With r2SCAN meta-GGA, we obtain for Au$_2$SbI (C2/m) a cell volume per atom of 31.2 Å³ per atom.
With r2SCAN meta-GGA, we obtain for Sn$_3$Si (P$\bar{3}$) a cell volume per atom of 31.1 Å³ per atom.
With r2SCAN meta-GGA, we obtain for Mg3NbFeCo (F-43m) a cell volume per atom of 17.4 Å³ per atom.
Calculations on Sr$_3$Nb$_2$As$_4$ (Pmn2$_1$) with r2SCAN meta-GGA yield a cell volume per atom of 26.7 Å³ per atom.
Calculations on Fe$_2$HfO$_5$ (Cmcm) with r2SCAN meta-GGA yield a cell volume per atom of 12.2 Å³ per atom.
Calculations on MoSiO$_5$ (P4/mnc) with r²SCAN+rVV10 yield a cell volume per atom of 13.7 Å³ per atom.
Calculations on ScTa6Ge (F4132) with r2SCAN meta-GGA yield a cell volume per atom of 17.9 Å³ per atom.
Calculations on SrTcO$_3$ (Cmc2$_1$) with r2SCAN meta-GGA yield a cell volume per atom of 12.5 Å³ per atom.
Calculations on Ga3SiB2O8(BO3) (P1) (no spin) with r2SCAN meta-GGA yield a cell volume per atom of 10.5 Å³ per atom.
Calculations on SrY$_2$NiO$_5$ (P2$_1$/c) with r²SCAN+U yield a cell volume per atom of 13.2 Å³ per atom.
Calculations on La2SbO5 (Pnma) with r²SCAN+rVV10 yield a cell volume per atom of 15.2 Å³ per atom.
With r2SCAN meta-GGA, we obtain for In$_3$Ge$_2$ (P321) (no spin) a cell volume per atom of 26.9 Å³ per atom.
When NiSi2 (Fm-3m) is measured, the volume is 13.17 Å³/atom (diffraction). With r2SCAN meta-GGA, we obtain for nickel disilicide (Cmcm) a cell volume per atom of 14.8 Å³ per atom.
With r²SCAN+U, we obtain for CaNiIn2O5 (Pbam) a cell volume per atom of 12.0 Å³ per atom.
With r2SCAN meta-GGA, we obtain for Sr2NiGa5Si (Cmcm) a cell volume per atom of 20.1 Å³ per atom.
With r²SCAN+U, we obtain for Ni3GeO5 (R-3m) a cell volume per atom of 9.9 Å³ per atom.